Calculated properties

According to PET-OMat-S (machine-learned potential), Pd₄GeSi₃ (Cmc2₁, #36) has a bulk modulus of 135 GPa. At the MACE-MPA-0+D3(BJ) (machine-learned potential) level, spinel MnGa₂O₄ shows a bulk modulus of 169 GPa. Experiment gives TiCo (Pm-3m) a bulk modulus of 154 GPa. At the EAM (force field) level, B2 TiCo shows a bulk modulus of 129 GPa. At the PET-OMAD-S+D3(BJ) (machine-learned potential) level, MgCdZn₂Te₄ (Pm, #6) shows a bulk modulus of 47 GPa. At the rigid-ion Morse (force field) level, Sn₃SiO₈ (R3̄, #148) shows a bulk modulus of 248 GPa. According to PET-OMat-S (machine-learned potential), AuCuSn2 (Pmma) has a bulk modulus of 72 GPa. At the GGA-PBEsol level, NaAu2 (Fd-3m) shows a bulk modulus of 88 GPa. Measurements on CoAl (Pm-3m) find a bulk modulus of 162 GPa (CsCl type). At the PET-OMat-S (machine-learned potential) level, B2 CoAl (Pm3̄m, #221) shows a bulk modulus of 176 GPa.